DFT results

Ba4AsI5 (#71) was studied in DFT-r2SCAN, where its cell length a equals 5.055 angstrom, its b lattice parameter equals 9.316 angstrom, its cell length c equals 20.11 angstrom, its mass density equals 4.415 g/cm3 and its mean nearest-neighbour (NN) spacing equals 3.406 angstrom. the manganese cobalt boride MnCo2B4 (#71) (udud magnetic order) was studied in DFT-PBEsol, where its cell length a equals 2.901 angstrom, its b lattice parameter equals 2.949 angstrom, its cell length c equals 12.21 angstrom, its mass density equals 6.869 g/cm3 and its mean nearest-neighbour (NN) spacing equals 1.886 angstrom. Sc3TiSn2N2 (P3m1) (-0.8% biaxial strain in the (0001) plane) was studied in DFT-r2SCAN, where its cell length a equals 3.220 angstrom, its cell length c equals 14.28 angstrom, its mass density equals 5.803 g/cm3, its mean nearest-neighbour (NN) spacing equals 2.393 angstrom, its minimum distance from N to its nearest neighbors equals 2.147 angstrom and its maximum distance from N to its first-shell neighbors equals 2.216 angstrom. Within DFT-r2SCAN, Li2MoF6 (P312) is found to have a cell length a of 5.060 angstrom, a cell length c of 4.440 angstrom, a mass density of 3.775 g/cm3, a mean nearest-neighbour (NN) spacing of 1.982 angstrom, a minimum distance from F to its nearest neighbors of 1.967 angstrom and a maximum distance from F to its first-shell neighbors of 2.066 angstrom. Al4B2N2As3P (#1) (at 15 gigapascals) was studied in DFT-HSE06, where its cell length a equals 5.770 angstrom, its b lattice parameter equals 5.841 angstrom, its cell length c equals 5.841 angstrom, its mass density equals 4.263 g/cm3, its mean nearest-neighbour (NN) spacing equals 1.815 angstrom and its minimum distance from B to its nearest neighbors equals 1.514 angstrom. Within DFT-r2SCAN, ordered Mg0.2Cd0.4Zn0.4O (#119) (under biaxial strain of +1.6% in the (001) plane) is found to have a cell length a of 3.398 angstrom, a cell length c of 23.57 angstrom, a mass density of 5.612 g/cm3, a mean nearest-neighbour (NN) spacing of 2.030 angstrom, a minimum distance from Cd to its nearest neighbors of 2.198 angstrom and a maximum distance from Cd to its first-shell neighbors of 2.200 angstrom. Within DFT-r2SCAN, Sc2MnTeO8 (Cmmm) (spins ferromagnetic) is found to have a cell length a of 6.504 angstrom, a b lattice parameter of 6.802 angstrom, a cell length c of 6.112 angstrom, a mass density of 4.918 g/cm3 and a mean nearest-neighbour (NN) spacing of 1.926 angstrom. Within DFT-HSE06, the sodium oxide Na2O (#227) (under biaxial strain of -1% in the (111) plane) is found to have a cell length a of 9.899 angstrom, a mass density of 0.849 g/cm3, a mean nearest-neighbour (NN) spacing of 2.143 angstrom, a minimum distance from O to its nearest neighbors of 2.142 angstrom, a maximum distance from O to its first-shell neighbors of 2.147 angstrom and a strain component in the direction normal to (111) of 1.171 %. Experimentally, unstrained Na2O (Fm-3m) has a density of 2.36 g/cm³. Within DFT-HSE06, ordered Zn0.2Cd0.8S0.8Se0.2 (#1) ([010] axis strained uniaxially by -1%) is found to have a cell length a of 5.870 angstrom, a b lattice parameter of 7.068 angstrom, a cell length c of 7.179 angstrom, a mass density of 4.824 g/cm3, a mean nearest-neighbour (NN) spacing of 2.461 angstrom and a minimum distance from S to its nearest neighbors of 2.356 angstrom. Pt (#166) was studied in DFT-r2SCAN, where its cell length a equals 2.748 angstrom, its cell length c equals 21.15 angstrom, its mass density equals 21.08 g/cm3, its mean nearest-neighbour (NN) spacing equals 2.748 angstrom, its minimum distance from Pt to its nearest neighbors equals 2.748 angstrom and its maximum distance from Pt to its first-shell neighbors equals 2.850 angstrom. Experiment gives Pt (fc cubic, Fm-3m) a density of 21.5 g/cm³ (293 K). Y2ZrIr3 intermetallic (#123) (under biaxial strain of +1% in the (001) plane) was studied in DFT-r2SCAN, where its cell length a equals 3.315 angstrom, its cell length c equals 10.66 angstrom, its mass density equals 11.98 g/cm3, its mean nearest-neighbour (NN) spacing equals 2.883 angstrom, its minimum distance from Zr to its nearest neighbors equals 2.817 angstrom and its maximum distance from Zr to its first-shell neighbors equals 2.817 angstrom. ordered Cd0.6Zn0.4Te0.8Se0.2 (#8) was studied in DFT-HSE06, where its cell length a equals 14.73 angstrom, its b lattice parameter equals 4.449 angstrom, its cell length c equals 10.97 angstrom, its mass density equals 5.606 g/cm3, its mean nearest-neighbour (NN) spacing equals 2.669 angstrom and its conventional-cell β equals 119.4 °. naphthalene (C10H8) (at 1 gigapascals) was studied in HSE06+D3, where its cell length a equals 7.643 angstrom, its b lattice parameter equals 5.798 angstrom, its cell length c equals 7.869 angstrom, its mass density equals 1.338 g/cm3, its mean nearest-neighbour (NN) spacing equals 1.119 angstrom and its minimum distance from H to its nearest neighbors equals 1.082 angstrom. Measurements on C10H8 (P21/c) find a = 8.147, b = 6.003, c = 8.293 Å (single crystal, 295 K, synchrotron single-crystal X-ray diffraction, on the paper's own axes). Within DFT-r2SCAN, Ti4CoCu8Al3 intermetallic (#123) (at 12 gigapascals) is found to have a cell length a of 2.817 angstrom, a cell length c of 25.08 angstrom, a mass density of 7.007 g/cm3, a mean nearest-neighbour (NN) spacing of 2.491 angstrom, a minimum distance from Co to its nearest neighbors of 2.393 angstrom and a maximum distance from Co to its first-shell neighbors of 2.393 angstrom. HfZr3STe7 (P3m1) was studied in r²SCAN+D3(BJ), where its cell length a equals 3.937 angstrom, its cell length c equals 26.60 angstrom, its mass density equals 6.405 g/cm3, its mean nearest-neighbour (NN) spacing equals 2.840 angstrom, its minimum distance from S to its nearest neighbors equals 2.581 angstrom and its maximum distance from S to its first-shell neighbors equals 2.581 angstrom. Within DFT-r2SCAN, Ti5Mo3C2N2 (#5) is found to have a cell length a of 5.891 angstrom, a b lattice parameter of 8.688 angstrom, a cell length c of 5.953 angstrom, a mass density of 6.314 g/cm3, a mean nearest-neighbour (NN) spacing of 2.059 angstrom and a conventional-cell β of 90.83 °. Within DFT-r2SCAN, TaSi2C3 (P3m1) (at 6 GPa) is found to have a cell length a of 3.133 angstrom, a cell length c of 15.94 angstrom, a mass density of 6.694 g/cm3, a mean nearest-neighbour (NN) spacing of 1.923 angstrom and a Ta-site bond length averaged over the 4 nearest neighbours of 2.050 angstrom. Within r²SCAN+D3(BJ), C26H18Se2 (#2) is found to have a cell length a of 9.830 angstrom, a b lattice parameter of 10.31 angstrom, a cell length c of 11.18 angstrom, a mass density of 1.696 g/cm3, a mean nearest-neighbour (NN) spacing of 1.172 angstrom and a minimum distance from Se to its nearest neighbors of 1.915 angstrom. In experiments on it, a = 10.598, b = 11.575, c = 9.947 Å (single crystal, 292.2 K, single-crystal X-ray diffraction, on the paper's own axes). PNO2F6 (#12) was studied in r²SCAN+D3(BJ) (remark: doubtful), where its cell length a equals 8.563 angstrom, its b lattice parameter equals 5.531 angstrom and its cell length c equals 4.790 angstrom. Fe3Ir2PdNi6 intermetallic (#25) (under biaxial strain of +1.2% in the (001) plane) was studied in DFT-PBEsol, where its cell length a equals 3.630 angstrom, its b lattice parameter equals 3.659 angstrom, its cell length c equals 10.67 angstrom, its mass density equals 11.84 g/cm3, its mean nearest-neighbour (NN) spacing equals 2.510 angstrom and its minimum distance from Ni to its nearest neighbors equals 2.449 angstrom. the lead titanium bismuth selenide Pb2TiBiSe6 (#148) (under biaxial strain of -3% in the (0001) plane) was studied in DFT-r2SCAN, where its cell length a equals 7.104 angstrom, its cell length c equals 19.08 angstrom, its mass density equals 6.839 g/cm3, its mean nearest-neighbour (NN) spacing equals 2.676 angstrom, its minimum distance from Ti to its nearest neighbors equals 2.560 angstrom and its maximum distance from Ti to its first-shell neighbors equals 2.560 angstrom. Sc2S (P63mc) (at 2 GPa) was studied in DFT-r2SCAN, where its cell length a equals 3.512 angstrom, its cell length c equals 11.39 angstrom, its mass density equals 3.329 g/cm3, its mean nearest-neighbour (NN) spacing equals 2.544 angstrom, its minimum distance from S to its nearest neighbors equals 2.543 angstrom and its maximum distance from S to its first-shell neighbors equals 2.546 angstrom. Within r²SCAN+D3(BJ), TaPt2Se3Te3 (#8) is found to have a cell length a of 19.06 angstrom, a b lattice parameter of 3.767 angstrom, a cell length c of 6.218 angstrom, a mass density of 8.857 g/cm3, a mean nearest-neighbour (NN) spacing of 2.572 angstrom and a conventional-cell β of 90.75 °. Within r²SCAN+rVV10, Mg2Ge5ZnO8 (#99) (at 1 gigapascals) is found to have a cell length a of 3.721 angstrom, a cell length c of 15.33 angstrom, a mass density of 4.736 g/cm3, a mean nearest-neighbour (NN) spacing of 2.019 angstrom, a minimum distance from O to its nearest neighbors of 1.897 angstrom and a maximum distance from O to its first-shell neighbors of 2.119 angstrom. Ti2Nb2MoNi (P4mm) (-1.5% biaxial strain in the (110) plane) was studied in DFT-r2SCAN, where its cell length a equals 3.157 angstrom, its cell length c equals 9.436 angstrom, its mass density equals 7.706 g/cm3, its mean nearest-neighbour (NN) spacing equals 2.656 angstrom, its minimum distance from Nb to its nearest neighbors equals 2.637 angstrom and its maximum distance from Nb to its first-shell neighbors equals 3.306 angstrom. the titanium zirconium oxide Ti2Zr2O (#123) (under biaxial strain of -0.8% in the (110) plane) was studied in DFT-r2SCAN, where its cell length a equals 4.519 angstrom, its cell length c equals 4.049 angstrom, its mass density equals 5.909 g/cm3, its mean nearest-neighbour (NN) spacing equals 2.320 angstrom, its minimum distance from Zr to its nearest neighbors equals 2.259 angstrom and its maximum distance from Zr to its first-shell neighbors equals 2.259 angstrom. Within DFT-r2SCAN, Mg4CdTe5 (P3m1) is found to have a cell length a of 4.586 angstrom, a cell length c of 37.39 angstrom, a mass density of 4.135 g/cm3 and a mean nearest-neighbour (NN) spacing of 2.803 angstrom. Hf3B2N (#164) ([0001] axis strained uniaxially by -1.2%) was studied in DFT-r2SCAN, where its cell length a equals 3.323 angstrom, its cell length c equals 8.177 angstrom, its mass density equals 12.13 g/cm3, its mean nearest-neighbour (NN) spacing equals 2.342 angstrom, its minimum distance from B to its nearest neighbors equals 2.367 angstrom and its maximum distance from B to its first-shell neighbors equals 2.376 angstrom. BaRh2Sn (R-3m) was studied in DFT-r2SCAN, where its cell length a equals 4.579 angstrom, its mass density equals 7.558 g/cm3, its mean nearest-neighbour (NN) spacing equals 2.786 angstrom and its shortest interatomic distance involving Rh equals 2.666 angstrom. Within DFT-r2SCAN, Rb2N2F (C2/m) is found to have a cell length a of 7.321 angstrom, a b lattice parameter of 3.999 angstrom, a cell length c of 7.937 angstrom, a mass density of 3.368 g/cm3, a mean nearest-neighbour (NN) spacing of 2.158 angstrom and a conventional-cell β of 112.3 °. Within DFT-PBEsol, the calcium lanthanum cobalt germanide CaLaCo4Ge4 (#123) is found to have a cell length a of 3.957 angstrom, a cell length c of 10.28 angstrom, a mass density of 7.274 g/cm3 and a mean nearest-neighbour (NN) spacing of 2.473 angstrom. Within DFT-HSE06, BaHfSb2O8 (#12) (under biaxial strain of +1.5% in the (001) plane) is found to have a cell length a of 9.011 angstrom, a b lattice parameter of 6.014 angstrom, a cell length c of 7.928 angstrom, a mass density of 5.314 g/cm3, a mean nearest-neighbour (NN) spacing of 1.953 angstrom and a minimum distance from Hf to its nearest neighbors of 2.021 angstrom.